cubic Laves phase LaRu2, Cu_Ru, 1 in 16 by GGA-PBE → lattice constant a 7.705 Å, mean distance from the doped site to its 6 nearest neighbours 2.736 Å, change in volume per atom -0.406 %
tantalum tungsten molybdenum carbide (TaW2Mo2C5) (P3m1), H_i^0, 40-atom cell by r²SCAN → largest shift of a host atom 0.041 Å
gallium aluminum nitride (GaAlN2) (P3m1), Va_Al^0, under +0.5% of biaxial strain in the (0001) plane, 36-atom cell, from the pure elements by SevenNet-l3i5 (machine-learned potential) → formation energy 9.42 eV
NbWSSe3 (Pm) by PBE+D3(BJ) → formation energy -0.78 eV/atom
YSi2TaO8 (I-4m2), Va_O^0 (site 2 of 2), 36-atom cell by GGA-PBE → mean outward shift of the defect site's first shell of neighbours -0.223 Å, largest shift of a host atom 0.243 Å
HfZrTiN3 (P3m1), neutral Zr vacancy, 24-atom cell by r²SCAN → mean outward shift of the defect site's first shell of neighbours 0.060 Å, largest shift of a host atom 0.122 Å
W-Mo compound W5Mo2 (Fmmm), (1 0 0) surface plane, 6.4 Å film by GGA-PBE (remark: doubtful) → density of states within about 0.2 eV of the Fermi level 0.848 states/eV per atom
Co-Ag compound CoAg (R-3m) by r²SCAN → net magnetic moment 0.92 μB/atom
ScLaBiFeO6 (R3) by PBE+U (remark: not the ground state) → net magnetic moment 0.50 μB/atom
tin germanide (SnGe7) (P3m1), Va_Ge^0 (site 3 of 7), 32-atom cell by GGA-PBEsol → computed gap between filled and empty levels 0.000 eV
Ti-Nb-Mo-Co compound Ti6NbMoCo16 (I-42m) by SevenNet-l3i5 (machine-learned potential) → formation energy -0.30 eV/atom
BaSrZrTiO6 (F-43m) by PBE+U → bulk modulus 155 GPa
indium gallium sulfide (InGaS2) (Pmn2_1), Cl_S (next to 2 Ga and 1 In), 1 in 16 by GGA-PBE (remark: doubtful: it includes the strain energy of another functional's geometry) → substitution energy 0.63 eV
(1 1 0)-oriented Na3Cl2Br surface (I4/mmm), 11.4 Å film by LDA (remark: doubtful: it includes the strain energy of another functional's geometry) → surface energy 0.25 J/m2
(1 1 0)-oriented rutile tungsten dioxide surface, 7.0 Å film by r²SCAN → density of states within about 0.2 eV of the Fermi level 0.383 states/eV per atom
double perovskite calcium magnesium tungstate by GGA-PBEsol → volume 11.5 Å³/atom; vs measured: volume = 11.60 Å³/atom (293 K, diffraction)
tin titanium oxide (SnTiO4) (I4_1md), (1 1 0) surface plane, 7.1 Å film by rVV10 → electron affinity 5.73 eV
BeGeAs2 (R3m) by GGA-PBE → lattice constant a 3.868 Å, lattice constant c 18.90 Å
hafnium tin sulfide (HfSnS4) (C2/m) by WC → computed band gap 0.00 eV
Bi4S3Te3 (C2/m) by r2SCAN+D4 → mean electron effective mass 0.15 m_e
(1 1 0)-oriented CsCl-type ruthenium aluminide surface, 12.6 Å film by r²SCAN → mean distance to the nearest neighbour 2.571 Å, distance between the film's outermost nuclei 10.54 Å, shortest distance between two atoms 2.564 Å
TiNbCN (C2/m) by r²SCAN → shortest distance between two atoms 2.124 Å
Co-Ti compound CoTi, thin (110)-oriented layer, about 8 Å thick, with Al for the outermost Ti by LDA → net magnetic moment 0.00 μB/atom
indium aluminum nitride (InAlN2) (Cm) by GGA-PBE → lattice constant a 11.01 Å, lattice constant b 3.328 Å, lattice constant c 9.471 Å